rock salt PbS, neutral antisite S on the Pb sublattice (SPb), 32-atom supercell by r2SCAN+rVV10 => largest spin moment on one atom 0.444 μB
HfSnS4 (space group Imma), (110) surface, 5.2 Å film by LDA => ionization energy 6.05 eV
SnPb3Se4 (space group Pm-3m, #221) by r²SCAN (remark: doubtful: the cell and its end members may not have kept one structure) => energy of mixing from PbSe and SnSe in the Fm-3m structure 5.737 meV/atom
tetragonal TlInTe2 by BLYP => volume 38.7 Å³/atom; vs observed: volume = 32.28 Å³/atom (diffraction)
HfMoPb2S4 (space group P-6m2, #187), neutral vacancy on the Mo sublattice (VMo), 32 atoms per supercell, pure elements as reference by PET-MAD-S 1.6 (machine-learned potential) => defect formation energy 2.94 eV
NiPSe2S, sheet by PBE (remark: not the ground state) => mean distance to the nearest neighbour 2.211 Å, height between the outermost atoms 3.227 Å, lattice constant a 6.085 Å, lattice constant b 10.47 Å, mean distance from S to its nearest neighbour 2.072 Å, mean distance from Se to its nearest neighbour 2.235 Å
SrCd2As2 (space group P-3m1, #164), neutral vacancy on the Cd sublattice (VCd), (0001) biaxial strain ε = +1.2% (indexed on the ordered crystal's axes), 30 atoms per cell by PBEsol (remark: doubtful: the moment doesn't fit the electron count, so bands are partly filled on this k-mesh) => net spin moment of the cell 0.516 μB, largest spin moment on one atom 0.042 μB
(010)-oriented PtNiSi2 surface (space group Pmc21, #26), film 17.6 angstroms in thickness by optB88-vdW => density of states within about 0.2 eV of the Fermi level 0.436 states/eV per atom
MnS (space group R-3m), Ga substituting for Mn, 1 in 14 by PBEsol => computed widest gap near the Fermi level 0.272 eV, computed gap between filled and empty levels 0.272 eV
Bi3SbTe6 (space group Cm, #8), ultrathin sheet, thickness 1 layer by HSE06 => ionization energy 5.55 eV
GaAlSb2 (space group R3m), (11-20) surface, 4.3 Å film by PBE+D3(BJ) => electron affinity 3.76 eV
(11-20)-oriented RuPt surface (space group P-6m2, #187), film 5.5 angstroms in thickness by r²SCAN => mean distance to the nearest neighbour 2.561 Å, distance between the film's outermost nuclei 4.022 Å, shortest distance between two atoms 2.504 Å
NbSSe (space group Pm, #6) by optB88-vdW (remark: doubtful) => density of states within about 0.4 eV of the Fermi level 0.649 states/eV per atom
(110)-oriented zinc blende AlN surface, film 15.6 angstroms in thickness by PBE => electron affinity 2.93 eV; vs observed: AlN (P63mc): electron affinity = 1.9 eV
Sc2Se2Te, neutral vacancy on the Te sublattice (VTe) in a sheet, 35-atom supercell by PBE (remark: doubtful) => work function 5.01 eV
(11-20)-oriented In2NP surface (space group P3m1, #156), film 9.7 angstroms in thickness by HSE03 => computed smallest direct gap 0.668 eV
Pd8Sn3PbGe4 (space group Cm, #8) by LDA => volume 17.2 Å³/atom
La2YLuO6 (space group P3m1, #156) by PBEsol => volume 14.5 Å³/atom
InGa3Te4 (space group P3m1, #156), Sn on the In site (SnIn), substitution level 1/4 by PET-MAD-S 1.6 (machine-learned potential) (remark: doubtful: it includes the strain energy of another functional's geometry) => substitution energy 1.00 eV
HfV2C3 (space group Immm, #71) by PBE (remark: doubtful: it includes the strain energy of another functional's geometry) => energy of formation -0.55 eV/atom
(001)-oriented ε-FeSi-type NiSi surface, film 4.5 angstroms in thickness by PBEsol (remark: doubtful: the average over energy may be far from the value at the Fermi level itself, and can even change the other way) => density of states within about 0.2 eV of the Fermi level 0.327 states/eV per atom
HfGeSn4N8 (space group Pm, #6) by PBEsol => volume 15.8 Å³/atom
2H-WSSe (space group P63mc, #186), ultrathin sheet, thickness 1 layer by r2SCAN+rVV10 (remark: doubtful) => ionization energy 5.31 eV
LuIn3 (space group Pm-3m, #221) by PBE+D3 => density of states within about 0.2 eV of the Fermi level 0.424 states/eV per atom
Co3NiSi4 (space group R3), Al substituting for Si (next to 6 Co, 1 Ni and 6 Si), 25% Al by SCAN (remark: doubtful: the average over energy may be far from the value at the Fermi level itself, and can even change the other way) => density of states within about 0.4 eV of the Fermi level 0.400 states/eV per atom
ilmenite CdSnO3, neutral vacancy on the O sublattice (VO), 30 atoms per supercell, pure elements as reference by MACE-MPA-0 (machine-learned potential) => defect formation energy 3.68 eV
WMo3 (space group P4/mmm, #123) by PBEsol => energy of formation -0.01 eV/atom
Hf4SnGeSi2O16 (space group P-4m2, #115), neutral vacancy on the O sublattice (VO) (site 2 of 4), 24-atom supercell by RPBE => computed widest gap near the Fermi level 2.342 eV, computed gap between filled and empty levels 2.342 eV
MnP, (001) film, about 9 Å thick, with As for the outermost P by PBE => work function 4.76 eV
2H-WTe2, ultrathin sheet, thickness 1 layer by HSE06@PBE => electron affinity 3.14 eV
(110)-oriented zinc blende BP surface, film 19.2 angstroms in thickness by HSE06 => electron affinity 4.81 eV
C, substitutional Si atom (SiC) in a sheet, substitution level 1/32 by PBE+D3(BJ) (remark: doubtful) => electron affinity 4.01 eV